Simulation summary

Task: estimate the GGA-PBEsol result for NiFeMn (I4mm) (remark: doubtful).
Answer: electronic density of states near the Fermi level (within about 0.2 eV) 1.217 states/eV per atom, ⟨v_F⟩ 2.599 10⁵ m/s, spin polarization ratio near the Fermi energy -16.26 %, shear modulus (VRH average) 127.1 GPa, VRH-averaged elastic modulus E 319.2 GPa and single-crystal elastic constant C11 460.4 GPa
Measurements on NiFeMn (alloy, Fm-3m) find a shear modulus of 76.1 GPa (293 K).

Q: What does LDA give for In3GaP4 (P-43m)?
A: The theoretical max. energy gap near E_F is 0.800 eV and the theoretical HOMO-LUMO gap is 0.800 eV.
In the lab, In0.75Ga0.25P (P63mc) shows a band gap of 1.6 eV (nanostructure, 10 K, photoluminescence assigned to band-to-band emission).

Q: What does GGA-PBE give for a neutral In vacancy (site 4 of 4) in In4Ga2P3As3 (P1) (24-atom cell)?
A: The mean radial displacement of the defect's first coordination shell (positive outward) is -0.229 Å and the maximum atomic displacement in the host lattice is 0.548 Å.

Task: estimate the GGA-PBE result for the (001) surface plane of ZrGeO4 (I41/a) (5.3 Å film).
Answer: electron affinity (EA) 3.64 eV

Q: What does GGA-PBE give for VPt3 (Pm-3m)?
A: The ΔH_f is -0.43 eV atom⁻¹.
Experimentally, VPt3 (I4/mmm) has a formation enthalpy of -110 kJ/mol (direct synthesis calorimetry at 1473 K).

Q: What does LDA give for the (10-10) surface of ZrOs2 (P63/mmc) (9.0 Å film)?
A: The work function φ is 3.72 eV.

Task: estimate the SevenNet-0 (machine-learned potential) result for the (11-20) surface of In2PSb (R3m) (4.4 Å film).
Answer: surface energy σ 0.30 J m⁻²

Q: What does rev-vdW-DF2 give for a (10-10) thin film of VSc2N3 (about 8 Å thick ({211} on the underlying cubic axes), with Lu for the outermost Sc)?
A: The work function φ is 3.61 eV.

Task: estimate the GGA-PBEsol result for the (110) surface plane of FeCo (Pm-3m) (3.9 Å film) (remark: doubtful: the cells may differ in a second way, such as a distortion that only some of them made, so their differences needn't come from the stated change).
Answer: average nearest-neighbour interatomic distance 2.312 Å, slab thickness between the outermost nuclei 2.278 Å and shortest interatomic distance d_min 2.312 Å

Task: estimate the Tersoff (force field) result for the (10-10) surface plane of wurtzite ZnO (11.2 Å film).
Answer: surface energy σ 0.59 J m⁻²

Q: What does PBE+D3(BJ) give for a sheet of β-MgCl2 (P-3m1) (3 layers)?
A: The ionization potential is 8.09 eV.

Q: What does revPBE give for a (001) thin film of AlN (about 8 Å thick, with In for the outermost Al) (remark: doubtful)?
A: The work function φ is 1.61 eV.